Calculated properties

| crystal | space group | case | experimental value | theory | remark | result |
|---|---|---|---|---|---|---|
| rhombohedral Cd1 Pb1 Se1 Te1 | R3m, rhombohedral | uniaxial strain ε = +1.6% along [0001] | - | r2SCAN | without LO-TO splitting | highest phonon wavenumber at q = 0 (without LO–TO splitting) 133 cm⁻¹ |
| Sc2InAlN4 | Pmmm | at 20 GPa | - | GW (G0W0 from PBE) | - | computed E_gap 1.78 eV |
| rhombohedral Li9 N1 P2 | R-3m, rhombohedral | (10-10) in-plane biaxial strain of +3% | - | GLLB-SC | - | harmonic mean of the directional hole effective masses 1.083 m0 |
| WMoN2 | C2/m | - | - | revPBE | doubtful: the average over energy may be far from the value at the Fermi level itself, and can even change the other way | D(E) averaged from about 0.4 eV below to about 0.4 eV above E_F 0.459 states/eV per atom |
| marcasite-type FeSe2 | Pnnm | +3% uniaxial strain along [001] | - | LDA | doubtful | softest optical mode frequency at q = 0 (negative if unstable) 156.2 cm⁻¹ |
| trigonal S2 Se3 Te1 Zn6 | P3m1, trigonal | - | - | PBE+D3(BJ)+U | - | computed E_gap 0.56 eV |
| Ge5 S4 Se4 Sn3 | - | two-dimensional (2D) nanosheet, +2% in-plane biaxial strain | - | PBEsol | doubtful | CBM depth below vacuum 4.00 eV |
| delta-TiH2 | - | - | - | PBE | - | D(E) averaged from about 0.2 eV below to about 0.2 eV above E_F 0.585 states/eV per atom; average v_F 1.892 10⁵ m/s |
| NiAs-type CrSb | P63/mmc | +3.6% biaxial strain in the (10-10) plane, other dimensions held | - | PBEsol | - | average nearest-neighbor distance ⟨d_NN⟩ 2.743 angstrom; distance from chromium to the closest atom in its first coordination shell 2.743 angstrom; d_max from Cr to its first coordination shell 2.968 angstrom |
| orthorhombic magnesium cobalt oxide MgCo2O4 | Pmmn, orthorhombic | (100) in-plane biaxial strain of -1.2% | - | r²SCAN+rVV10 | doubtful | harmonic mean of the directional hole effective masses 3.216 m0 |
| monoclinic Mo1 Ru1 Se2 Te2 | P2/m, monoclinic | at p = 4 GPa | - | LDA | - | computed E_gap 0.00 eV |
| tetragonal tantalum zirconium nitride TaZrN | P4/nmm, tetragonal | - | - | PBEsol | - | D(E) averaged from about 0.2 eV below to about 0.2 eV above E_F 0.687 states/eV per atom |
| orthorhombic Ni2CuSn intermetallic | Ama2, orthorhombic | (001) in-plane biaxial strain of +1% | - | PBE | - | D(E) averaged from about 0.2 eV below to about 0.2 eV above E_F 0.592 states/eV per atom; ΔE vs. the undeformed cell 2.160 meV/atom; ⟨σ_∥⟩ (tension positive) 2.448 GPa |
| tetragonal strontium nickel germanide SrNi2Ge2 | I4/mmm, tetragonal | - | - | LDA | - | mean atomic volume 16.8 Å3/atom |
| hexagonal Mg1 Se1 Sn1 Te1 | P-6m2, hexagonal | - | - | r²SCAN+rVV10 | - | mean atomic volume 35.4 Å3/atom |
| monoclinic Ge4 S1 Se3 | Pm, monoclinic | uniaxial strain ε = -1% along [001] | - | rev-vdW-DF2 | - | electron effective mass 0.23 m0 |
| Cs4MnCo3F12 | C2/m | - | - | r2SCAN | - | net magnetization 0.20 μB per atom |
| cubic barium iodide BaI2 | Fm-3m, cubic | - | - | PBE | - | static ε_r 9.4 |
| Pt2GeSi | Pmma | - | - | r2SCAN | doubtful | D(E) averaged from about 0.2 eV below to about 0.2 eV above E_F 0.165 states/eV per atom |
| hexagonal titanium arsenide TiAs | P63/mmc, hexagonal | uniaxial strain ε = -1% along [1-100] | - | PBEsol | - | computed E_gap 0.00 eV |
| zinc-blende CdSe | F-43m | - | CdSe (F-43m): Young's modulus = 53 GPa (film, on GaSb (211)B substrate, nanoindentation); CdSe (P63mc): shear modulus = 15.3 GPa | PBE+D3(BJ) | - | VRH shear modulus G 14.14 GPa; polycrystalline Young's modulus (Hill) 38.83 GPa; c11 61.15 GPa; c12 45.62 GPa; c44 21.12 GPa |
| trigonal S3 Se1 Sn1 Zr1 | P3m1, trigonal | at p = 4.5 GPa | - | GW (G0W0 from PBE) | - | computed E_gap 0.78 eV |
| trigonal cadmium zinc sulfide CdZn3S4 | P3m1, trigonal | uniaxial strain ε = +1.6% along [0001] | - | PBE | without LO-TO splitting | highest phonon wavenumber at q = 0 (without LO–TO splitting) 319 cm⁻¹ |
| orthorhombic indium gallium antimonide In2GaSb3 | Cmc21, orthorhombic | - | - | PBE | - | enthalpy of formation -0.12 eV per atom |
| monoclinic Lu1 O7 Sc1 Si2 | C2/c, monoclinic | - | - | SevenNet-l3i5 (machine-learned potential) | - | enthalpy of formation -3.21 eV per atom |
| TaNbP2 | Imm2 | -3% biaxial strain in the (010) plane, other dimensions held | - | PBEsol | - | softest optical mode frequency at q = 0 (negative if unstable) 177.2 cm⁻¹ |
| Zn5S3Se2 | Cm | +1% uniaxial strain along [001] | - | LDA | - | electron effective mass 0.12 m0 |
| hexagonal close-packed Mg | - | (11-20) in-plane biaxial strain of -1.6% | unstrained Mg (P63/mmc): a = 3.2, c = 5.2 Å, density = 1.738 g/cm³ (at STP) | PBEsol | - | a-axis lattice constant 3.145 angstrom; length of lattice vector c 5.070 angstrom; density ρ 1.836 g/cm³; average nearest-neighbor distance ⟨d_NN⟩ 3.123 angstrom; distance from magnesium to the closest atom in its first coordination shell 3.123 angstrom; d_max from Mg to its first coordination shell 3.204 angstrom |
| 4H-SiC | - | (0001) in-plane biaxial strain of -2.4% | unstrained SiC (R3m): volume = 10.33 Å³/atom (diffraction) | non-SCC DFTB (tight binding) | - | mean atomic volume 10.1 Å3/atom |
| Cu4S3Se | P3m1 | - | - | PET-OMAD-S (machine-learned potential) | - | incompressibility 88 GPa |
| monoclinic indium aluminum arsenide In2AlAs3 | Pm, monoclinic | uniaxial strain ε = +2.4% along [100] | - | r2SCAN | - | a-axis lattice constant 7.474 angstrom; b-axis lattice constant 4.180 angstrom; length of lattice vector c 10.27 angstrom; density ρ 4.981 g/cm³; average nearest-neighbor distance ⟨d_NN⟩ 2.541 angstrom; distance from indium to the closest atom in its first coordination shell 2.611 angstrom |
| tetragonal hafnium zirconium titanium oxide Hf2ZrTiO8 | P-42m, tetragonal | uniaxial strain ε = -0.75% along [100] | - | PET-OMAD-S (machine-learned potential) | - | mean atomic volume 10.6 Å3/atom |